| crystal | space group | case | method | remark | result | measured |
|---|---|---|---|---|---|---|
| MoSnPt2Se8 | P2/m | - | HSE06 | - | calculated Eg 0.0 eV | - |
| Sr3Ca3CoCu2Al3 | Cm, monoclinic | - | HSE03+SOC | - | calculated Eg 0.0 eV | - |
| Sr2OsGa | R3m, rhombohedral | - | SevenNet-l3i5 (machine-learned potential) | without LO-TO splitting | maximum zone-center phonon frequency (no LO-TO splitting) 217 1/cm | - |
| AgMnAlTe3 | P1, triclinic | - | r2SCAN | - | V/N 31 Å^3/atom | - |
| CaWF6 | P312, trigonal | cell parameters taken from SrWF6 | r2SCAN | - | calculated Eg 0.0 eV | - |
| In5AlN6 | Cmmm, orthorhombic | - | HSE06 | - | softest optical mode frequency at q = 0 (negative if unstable) -242.7 1/cm | - |
| Ru2Al3 | I4/mmm, tetragonal | biaxially strained by -1.5% in the (110) plane | OFR2 | - | V/N 13 Å^3/atom | - |
| KNa2VSe4 | I-42m, tetragonal | - | r2SCAN | - | formation energy per atom -1.1 eV per atom | - |
| Ru3Rh2Al5 | P2/m, monoclinic | - | HSE06 | - | V/N 13 Å^3/atom | - |
| RhB2 | Pmmn, orthorhombic | - | TM | - | V/N 9 Å^3/atom | - |
| SrV2O6 | C2/m, monoclinic | cell parameters taken from CaV2O6 | PBEsol | - | calculated lowest direct band-gap energy E_dir 2.948 eV | - |
| KAgCu2Br4 | I222 | - | PBEsol | - | V/N 27 Å^3/atom | - |
| delta-TiCu | P4/mmm, tetragonal | - | r2SCAN | - | length of lattice vector a 2.712 Å; cell parameter along the c axis 3.804 Å; crystallographic density Dx 6.611 g/cm^3; mean nearest-neighbour (NN) spacing 2.701 Å; mean interatomic distance between copper and its 12 nearest neighbouring atoms 2.705 Å | a = 3.14, c = 2.856 Å (diffraction); TiCu (amorphous): density 6.25 g/cm³ |
| GaB2P3 | P3m1, trigonal | biaxially strained by -0.8% in the (0001) plane | LDA | - | V/N 14 Å^3/atom | - |
| HfO2 | Pmn21 | - | r2SCAN | without LO-TO splitting | maximum zone-center phonon frequency (no LO-TO splitting) 691 1/cm | HfO2 (P21/c): highest zone-centre phonon 773 cm⁻¹ (Raman scattering) |
| Sn5Ge2Pb3 | Imm2 | - | MACE-MPA-0 (machine-learned potential) | without LO-TO splitting | maximum zone-center phonon frequency (no LO-TO splitting) 193 1/cm | - |
| SiTe2 | I-42d, tetragonal | [001] axis strained uniaxially by +1.6% | r2SCAN | - | energy difference ΔE with respect to the unstrained lattice 0.315 meV/atom; longitudinal stress in uniaxial tension (+) or compression (−) 0.180 GPa | - |
| Sc2RhPd | P4/mmm, tetragonal | - | PBEsol | without LO-TO splitting | maximum zone-center phonon frequency (no LO-TO splitting) 289 1/cm | - |
| Sc2SnSb | R-3m, rhombohedral | cell parameters taken from Sc2SnAs | PBEsol | without LO-TO splitting | maximum zone-center phonon frequency (no LO-TO splitting) 296 1/cm | - |
| CsRb4AgO2Te | P4/mmm | - | r²SCAN+D4 | doubtful | hole effective mass (harmonic mean over directions) 2.228 m_e | - |
| Ga2Al2TeSe5 | P1, triclinic | - | LDA | - | calculated Eg 1.4 eV | - |
| Zr4In2BO | P-3m1, trigonal | - | MACE-MPA-0 (machine-learned potential) | without LO-TO splitting | maximum zone-center phonon frequency (no LO-TO splitting) 421 1/cm | - |
| CuO | P4_2/mmc, tetragonal | [100] axis strained uniaxially by -1.6% | HSE06 | - | softest optical mode frequency at q = 0 (negative if unstable) 170.6 1/cm | - |
| Cd4Zn4S5Se3 | P3m1, trigonal | - | PBEsol | - | bulk modulus B 63 GPa | - |